Computed values

According to rVV10, monoclinic potassium ytterbium tungstate has a magnetic moment per atom of 0.08 μ_B/atom.
According to LAK, cubic spinel cadmium chromite has a magnetic moment per atom of 0.86 μ_B/atom.
According to r2SCAN+U, CuCd(SeO$_3$)$_2$ in P2$_1$/c has a magnetic moment per atom of 0.10 μ_B/atom.
According to DFT (LDA), CeNi$_2$Al$_3$ in P6/mmm has a magnetic moment per atom of 0.00 μ_B/atom.
In the lab, CrSb2 (I4/mcm) shows a saturation moment per atom of 0.4 μB (saturation moment). At the optB86b-vdW level, chromium diantimonide in Pnnm (remark: in its own antiferromagnetic order) shows a magnetic moment per atom of 0.00 μ_B/atom.
According to PBE0, C14 TaMn$_2$ (remark: in its own antiferromagnetic order) has a magnetic moment per atom of 0.00 μ_B/atom.
According to PBE+D3, K$_2$Mn(SO$_4$)$_2$·2H$_2$O in P$\bar{1}$ (remark: D3 may have made this false; in its own antiferromagnetic order) has a magnetic moment per atom of 0.00 μ_B/atom.
According to vdW-DF2, uranium diboride in P6/mmm has a magnetic moment per atom of 0.35 μ_B/atom.
According to PBE0, chalcopyrite manganese germanium diarsenide (remark: in its own antiferromagnetic order) has a magnetic moment per atom of 0.00 μ_B/atom.
Measurements on Tm (P63/mmc) find a saturation moment per atom of 7.14 μB (low-temperature saturation magnetization). According to BLYP, hcp thulium in P6$_3$/mmc (remark: 4f moments left out) has a magnetic moment per atom of 0.00 μ_B/atom.
According to optB88-vdW, NaCrSi$_2$O$_6$ in C2/c (remark: in its own antiferromagnetic order) has a magnetic moment per atom of 0.00 μ_B/atom.
In the lab, MnB2 (P6/mmm) shows a saturation moment per atom of 0.0833 μB (AlB2 type, bulk magnetic measurements). At the BEEF-vdW level, AlB2-type manganese diboride (remark: in its own antiferromagnetic order) shows a magnetic moment per atom of 0.00 μ_B/atom.